Simulation summary

scheelite-type barium molybdate / DFT-HSE06 / cell volume per atom: 16.8 Å^3/atom [measured: volume 16.67 Å³/atom (298 K, diffraction)]